DFT results

Compound, Symmetry, System, Theory, Remark, Result, expt.
Si₂TiZr, Pmn2₁, -, DFT (PBE), -, volume 16 Å³ per atom, -
CuAu-I AlAs₂Ga, -, -, DFT (PBE), -, bulk modulus 64 GPa, -
GaS (gallium(II) sulfide), P6̄m2, with the lattice vectors of GaSe, GW (G₀W₀@PBE), -, calculated band gap 1.8 eV, unstrained GaS (P63/mmc): band gap 2.55 eV (derivative of transmittance and reflectance spectra)
Fe2Ni5, C2/m, -, SevenNet-l3i5 (machine-learned potential), -, shear modulus (Hill average) 67.81 GPa; Young's modulus (Hill average) 177.6 GPa; Poisson's ratio (Hill average) 0.309; longitudinal speed of sound in a polycrystal 5.298 km/s; transverse speed of sound in a polycrystal 2.784 km/s; elastic Debye temperature 416.9 K, -
O₂Sc₂Se, I4/mmm, -, MACE-MPA-0 (machine-learned potential), without LO-TO splitting, highest zone-center phonon frequency 533 cm⁻¹, -
Fe₄TaY, P6̄m2, FM ordering, DFT (PBE), -, net magnetic moment 1.0 μB per atom, -
double perovskite AgBa₂IO₆, -, at a pressure of 12 GPa, DFT (PBEsol), -, volume 14 Å³ per atom, -
cubic titania, Fm3̄m, -, revPBE, -, calculated smallest direct gap 1.893 eV, "TiO2 (anatase, I41/amd): smallest direct gap 3.5 eV"
Al₃Ga₂P₅, I4̄m2, at a pressure of 3 GPa, DFT (PBE), without LO-TO splitting, highest zone-center phonon frequency 475 cm⁻¹, -
AlO₆Sc₂Y, R3, -, DFT (PBE), -, formation energy -3.4 eV per atom, -
VP2O7, P21, -2.4% biaxial strain in the (100) plane, DFT (PBE), -, volume 13 Å³ per atom, unstrained VP2O7 (P21): volume 12.38 Å³/atom (diffraction)
wurtzite gallium(III) phosphide, -, "under biaxial strain of +1.5% in the (0001) plane, other dimensions fixed", DFT (PBE), doubtful, static dielectric constant 13, "unstrained GaP (zincblende, F-43m): static permittivity 11.1 (300 K)"
ZnFeNiO4, Imma, -, HSEsol, -, net magnetic moment 0.0 μB per atom, -
AlB₃N₄, Amm2, at a pressure of 1.5 GPa, rVV10, -, volume 10 Å³ per atom, -
HfO₈Si₂Zr, P2, -, r2SCAN meta-GGA, -, calculated band gap 4.2 eV, -
GeSb2Te4, R-3m, -2.4% biaxial strain in the (0001) plane, DFT (PBEsol), doubtful, density of states within about 0.2 eV of the Fermi level 0.349 states/eV per atom, -